At the r2SCAN+D4 level, Ag4Ta7(AsF6)F42 (P1) shows a volume of 14.3 Å³ per atom.
At the r²SCAN level, Gd3AsS2 (P-3m1) shows a volume of 23.1 Å³ per atom.
At the r2SCAN+rVV10 level, Li2TeS3 (P2_1/c) shows a volume of 20.1 Å³ per atom.
At the r2SCAN+U level, K4Fe2O5 (P2_1/c) shows a volume of 16.7 Å³ per atom.
At the HSE06 level, Sm2MnRhO6 (P-1) shows a volume of 11.7 Å³ per atom.
At the r²SCAN level, Zr12Zn12F (F-43m) (no spin) shows a volume of 17.5 Å³ per atom.
According to rev-vdW-DF2, Si24PoSe47 (P1) has a volume of 28.0 Å³ per atom.
According to r²SCAN, Sc2BiSe (P-6m2) has a volume of 24.2 Å³ per atom.
According to rev-vdW-DF2, Sr2PtZn (R3m) has a volume of 32.3 Å³ per atom.
At the r²SCAN level, SrAg3As2 (R-3m) shows a volume of 24.6 Å³ per atom.
According to r²SCAN, LaPd2Ga3 (P6/mmm) has a volume of 18.3 Å³ per atom. Measurements on it find a volume of 18.29 Å³/atom (diffraction).
According to HSE06+D3, CuAuInAlSe4 (I-4) has a volume of 23.5 Å³ per atom.